Calculated properties

Formula & Symmetry & System & Method & Remark & Result & experiment \\
\hline
BaCaAl8 & Cmmm & Rb substituting for Ba, 1 in 4 & WC & doubtful: it includes the strain energy of another functional's geometry & substitution energy 1.7 eV & - \\
SbVSe4 & P2/m & ultrathin sheet, 1L nanosheet & optB86b-vdW & - & work function 5.5 eV & - \\
thallium indium disulfide & I222 & - & PET-OMat-S (machine-learned potential) & doubtful: the cell and its end members may not have kept one structure & energy of mixing from TlS and InS in the I4/mcm structure 0.800 meV/atom & - \\
L21 VMn2Al & - & - & DFT (PBE) & doubtful & magnetic moment 0.5 μB/atom & saturation moment per atom 0.475 μB (4.2 K, magnetisation) \\
potassium chloride & - & (110) face, 6.8 Å thin film & DFT (PBE) & - & distance between the film's outermost nuclei 4.412 Å; shortest distance between two atoms 3.103 Å & - \\
Zn6SeTe5 & C2 & - & SevenNet-0+D3(BJ) (machine-learned potential) & - & volume 27 Å³/atom & - \\
ordered Mg0.5Zn0.5Cl2 & C2/m & - & PBE+D3(BJ) & - & electron effective mass 0.47 m_e & - \\
In2GaAsSb2 & Imm2 & (100) face, 8.9 Å thin film & HSE06+D3(BJ) & - & calculated smallest direct gap 1.361 eV & - \\
Rb2KAlF6 & Fm-3m & point defect Hg_K, 1 of 4 replaced & PBE0@PBE & - & calculated gap between filled and empty levels 2.218 eV; net spin moment of the cell 1 μB; largest spin moment on one atom 0.416 μB & - \\
InGa3As4 & R3m & neutral As-on-In antisite, 32-atom cell & DFT (PBEsol) & - & mean outward shift of the defect site's first shell of neighbours -0.002 Å; largest shift of a host atom 0.042 Å & - \\
Ge2Si3C3Sn2 & P3m1 & neutral point defect Vac_Si (site 3 of 3), 30 atoms/cell & DFT (r2SCAN) & - & largest shift of a host atom 0.997 Å & - \\
BaClBr & P4/nmm & (100) face, 4.9 Å thin film & DFT (PBEsol) & - & electron affinity 2.6 eV & - \\
L10 PdAu & - & - & CHGNet 0.3.0 (machine-learned potential) & - & volume 17 Å³/atom & - \\
silica & P21 & - & DFT (PBEsol) & - & lattice constant a 4.986 Å; lattice constant b 8.324 Å; lattice constant c 5.070 Å; density 2.177 g/cm³; mean distance to the nearest neighbour 1.615 Å; β of the conventional cell 119.4 ° & SiO2 (α-tridymite): density 2.26 g/cm³ \\
GaBP2 & R3m & - & PBEsol+D3(BJ) & doubtful & calculated widest gap near the Fermi level 0.360 eV; calculated gap between filled and empty levels 0.360 eV & - \\
Ni3Sn2S2 & R-3m & - & SevenNet-0 (machine-learned potential) & - & highest zone-centre vibration of the computed cell 418.0 cm⁻¹ & - \\